Calculated properties

According to r2SCAN, manganese at the cobalt position in AlCuCoTa [No. 216] (site fraction 1/8) (remark: doubtful: the moment doesn't fit the electron count, so bands are partly filled on this k-mesh) has a net spin magnetic moment per cell of 0.826 Bohr magnetons and a largest local spin magnetic moment μ_spin of 1.605 Bohr magnetons.

According to PBEsol, tin at the tantalum position in L12 Rh₃Ta (site fraction 1/8) has a ΔE_sub of 1.19 eV.

At the DD-RSH-CAM level, a neutral Na-on-Ga antisite in Na3GaI4 [I4/mmm] (32-atom cell) shows a calculated largest Eg near the Fermi energy of 3.400 eV and a calculated E_LUMO − E_HOMO of 3.400 eV.

At the vdW-DF3-opt1 level, GaInS₂ (010) [No. 11] (film 7.3 angstroms in thickness) shows an electron affinity (EA) of 3.76 eV.

At the PBEsol level, a neutral Cu-on-Co antisite in CoAgCu [C2/m] (36-atom cell) shows an average outward movement of the atoms coordinating the defect site of 0.023 angstrom and a max. displacement of host atoms of 0.099 angstrom.

At the HSE06 level, TlPS₃ (110) [No. 71] (film 5.1 angstroms in thickness) shows an average nearest-neighbor distance ⟨dNN⟩ of 2.245 angstrom, an extent of the slab's atomic coordinates along the surface normal of 2.498 angstrom and a min. internuclear distance of 1.974 angstrom.

At the r2SCAN level, a film with its surfaces parallel to the (100) planes of TiHf₄C₅ (approximately 7 Å thick, {310} in cubic notation, with silicon replacing the outermost carbon) shows a work function of 3.79 eV.

According to PBEsol, silver at the calcium position (8-fold site) in IrCa₄O₆ [No. 167] (site fraction 1/16) has a ΔE_sub of 6.24 eV.

At the LDA level, GaTi₃ (111) [No. 221] (film 6.9 angstroms in thickness) shows a density of states N(E) averaged over approximately EF ± 0.2 eV of 2.027 states/eV per atom.

At the r2SCAN level, Pd₃Se₄ [No. 166] shows a density of states N(E) averaged over approximately EF ± 0.4 eV of 0.379 states/eV per atom.

At the LDA level, MgSrBa₂ (110) [No. 99] (film 12.0 angstroms in thickness) shows a work function of 1.18 eV.

According to HSE06, rhodium at the copper position (site 1 of 2) in famatinite-type Cu₃AsSe₄ (site fraction 1/12) has a density of states N(E) averaged over approximately EF ± 0.4 eV of 0.186 states/eV per atom.

At the MACE-MPA-0 (machine-learned potential) level, Sc₄ZnC₂Bi [No. 187] shows a formation energy from the elements of -0.56 eV/atom.

According to PBEsol, a neutral magnesium monovacancy in MoZr₂Mg [No. 123] (32-atom host supercell, chemical potentials taken from the elemental phases) has a defect formation enthalpy ΔHf of 1.60 eV.

At the PBEsol level, neutral phosphorus on the arsenic site (site 2 of 6) in Ga₄PAs₃ [No. 156] (48-atom host supercell, chemical potentials taken from the elemental phases) shows a defect formation enthalpy ΔHf of -0.18 eV.

At the LDA level, Al₃Zn₂AuY₃ [No. 189] shows a density of states N(E) averaged over approximately EF ± 0.4 eV of 0.516 states/eV per atom.

According to EV93, Ta substituting for V in Mg3VO4 [Cmmm] (1 in 4) has a net spin magnetic moment per cell of 0.001 Bohr magnetons and a largest local spin magnetic moment μ_spin of 2.493 Bohr magnetons.

According to HSE06, Mg₂Ge₂PSbAs₂ [No. 5] has a Debye temperature derived from elastic moduli of 298.9 K.

At the BEEF-vdW level, Sc2Ir3Rh3B4 [P2/m] shows a density of states N(E) averaged over approximately EF ± 0.4 eV of 0.438 states/eV per atom.

At the r2SCAN+SOC level, the (100) surface of ScPd7Ga2 [I4/mmm] (8.0 Å film) shows a density of states N(E) averaged over approximately EF ± 0.2 eV of 0.338 states/eV per atom.

According to r2SCAN+rVV10, indium at the chromium position in Cr₃Si [No. 223] (site fraction 1/24) has a density of states N(E) averaged over approximately EF ± 0.4 eV of 0.692 states/eV per atom.

According to HSE06, kesterite ZnCu₂GeTe₄ (remark: doubtful) has a calculated largest Eg near the Fermi energy of 0.694 eV.

At the SOGGA level, TaSn₂TiSe₈ [No. 10] (remark: doubtful: it includes the strain energy of another functional's geometry) shows a formation energy from the elements of -0.60 eV/atom.

At the HSE06 level, Ni₂PdCo₃ (110) [No. 123] (film 7.1 angstroms in thickness) (remark: doubtful: the cells may be in different spin or electronic states, so their differences needn't come from the stated change) shows a density of states N(E) averaged over approximately EF ± 0.2 eV of 0.193 states/eV per atom and a largest local spin magnetic moment μ_spin of 2.416 Bohr magnetons.

According to HSE06, a film with its surfaces parallel to the (100) planes of In₂Pd₇Ba₃ (about 14 Å thick, orientation given in the ordered crystal's axes, with aluminum in place of the outermost indium) (remark: doubtful: a label or description may not fit the structure that was computed) has a work function of 3.29 eV.

According to r2SCAN, the (111) surface of Hf6In2S [Fm-3m] (21.0 Å film) has a work function of 4.02 eV.

At the PBEsol level, Sr substituting for Y in cubic Laves phase YCo2 [Fd-3m] (12.5% Sr) shows a unit-cell parameter a of 7.089 angstrom, a mean dopant–neighbour distance over the 16 closest atoms of 3.013 angstrom and a lattice volume change on a per-atom basis of 1.226 %.

At the HSE06 level, aluminum at the tin position in SnGe₅Si₂ [No. 82] (site fraction 1/5) (remark: doubtful: it includes the strain energy of another functional's geometry) shows a ΔE_sub of 0.34 eV.

According to WC, Cu₃Co (010) [No. 12] (film 4.9 angstroms in thickness) has a work function of 4.20 eV.

According to WC, HfNi [No. 157] (remark: doubtful: it includes the strain energy of another functional's geometry) has a formation energy from the elements of -0.41 eV/atom. When HfNi (Cmcm) is measured, the formation enthalpy is -96.7 kJ/mol, or -0.501 eV per atom (by direct synthesis calorimetry).

At the HSE06 level, neutral copper on the magnesium site (13-fold site) in CuIrMg₄ [No. 123] (calculated in a cell of 24 atoms) shows a density of states N(E) averaged over approximately EF ± 0.4 eV of 0.255 states/eV per atom.

According to PBEsol, Al₂NiPtTi₂ (11-20) [No. 187] (film 8.7 angstroms in thickness) has a surface energy γ of 2.05 J/m^2.